Calculated properties

| Compound | Symmetry | Case | experiment | Method | Remark | Result |
|---|---|---|---|---|---|---|
| hexagonal InTe (indium monotelluride) | P6̄m2 | on the lattice of InSe | - | PBE+D3(BJ) | without LO-TO splitting | highest Γ-point phonon frequency 238 cm^-1 |
| zinc-blende HfC | F-43m | - | HfC (Fm-3m): Young's modulus = 400 GPa (293 K); HfC (rock salt, Fm-3m): shear modulus = 179 GPa | PBEsol | - | Voigt–Reuss–Hill shear modulus 22.02 GPa; E_VRH 63.28 GPa; elastic stiffness constant C11 172.7 GPa; elastic stiffness constant C12 164.1 GPa; elastic stiffness constant C44 54.50 GPa |
| cubic Ba₂MnMoO₆ | Fm3̄m | - | ordered moment = 4.04 μB (cubic rock-salt-ordered double perovskite, powder, for Mn, neutron diffraction) | HSE06 | - | highest spin moment of any atom 4.441 μB |
| 2H-molybdenum ditelluride | P6₃/mmc | - | highest zone-centre phonon = 290 cm⁻¹ (micro-Raman) | rVV10 | without LO-TO splitting | highest Γ-point phonon frequency 273 cm^-1 |
| HfGe2 | Cmcm | +3% shear strain between [010] and [001] | unstrained HfGe2 (Cmcm): band gap = 0 eV (a metal, no gap) | PBEsol | - | calculated band gap 0.0 eV |
| wurtzite aluminum nitride | - | -2.4% uniaxial strain along [11-20], other dimensions held | unstrained AlN (P63mc): electronic permittivity = 4.6 | PBE | - | average ε_∞ 4.486 |
| orthorhombic TiTaNb₂Ru₄ | Amm2 | - | - | PET-OMat-S (machine-learned potential) | - | formation energy -0.3 eV atom⁻¹ |
| rhombohedral ScBN₂ | R3m | on the lattice of AlBN2 | - | PBE | - | average nearest-neighbor distance 1.616 Å; average Sc-site bond length (4 nearest neighbors) 1.903 Å |